First-principles data

BeCd4SSe4 [R3m, #160] by hybrid DFT (HSE06) => average volume per atom 26 Å³ per atom
Ta9VGe6 [Amm2, #38], neutral antisite Ta on the Ge sublattice (site 1 of 4), 32-atom cell, from the pure elements by DFT (PBEsol) => formation energy E_f 2.4 eV
PdNi4Cu4 [I4/mmm, #139], (001) slab, 7.1 Å film by DFT (PBEsol) => magnetization M 0.2 μB per atom
ordered Ba0.5Sr0.5Al2O4 [P1, #1] by DFT (r2SCAN) => G_VRH 44.36 GPa, modulus of elasticity (Hill average) 113.6 GPa, highest Gamma-point phonon wavenumber of the calculated cell 940.2 cm^-1, polycrystalline Poisson's ratio ν (Hill average) 0.281, longitudinal wave velocity of the polycrystalline aggregate 6.186 km s⁻¹, polycrystalline shear wave velocity 3.417 km s⁻¹
MnSbTe [P3m1], sheet, 1 layer by HISS => maximum site-projected spin moment 4.032 μ_B
AlB2-type titanium diboride [P6/mmm, #191], Nb dopant on a Ti site, 4.17% Nb by BEEF-vdW => average DOS within approximately ±0.4 eV of the Fermi level 0.164 states/eV per atom
Mg2Tl [P-62m, #189], (10-10) slab, 7.0 Å film by rVV10+SOC => surface formation energy 0.6 J/m2
palmierite-type barium orthovanadate, Mg dopant on a vanadium site, 1 in 4 by hybrid DFT (HSE06) => theoretical largest eigenvalue gap in the neighborhood of the Fermi level 2.113 eV, theoretical energy gap between occupied and unoccupied states 1.903 eV, total spin magnetic moment of the cell 3 μ_B, maximum site-projected spin moment 0.834 μ_B; vs lab value: undoped Ba3V2O8 (R-3m): optical gap 3.57 eV (powder, diffuse reflectance edge)
beta-InSe [P63/mmc], Sr substituting for In, 1 in 16 by r2SCAN+D3(BJ) => theoretical largest eigenvalue gap in the neighborhood of the Fermi level 0.308 eV, theoretical energy gap between occupied and unoccupied states 0.308 eV; vs lab value: undoped InSe (P63/mmc): band gap 1.27 eV (300 K, optical absorption)
ordered TaMoS1.5Se2.5 [P3m1, #156], neutral Se-site vacancy (site 1 of 5), 48-atom cell by optB88-vdW => average DOS within approximately ±0.4 eV of the Fermi level 0.435 states/eV per atom
La4Po3Te [Pm-3m, #221] by hybrid DFT (HSE06) => B_0 55 GPa
NbPd5Ag2 [I4/mmm] by hybrid DFT (HSE06) => average DOS within approximately ±0.4 eV of the Fermi level 0.337 states/eV per atom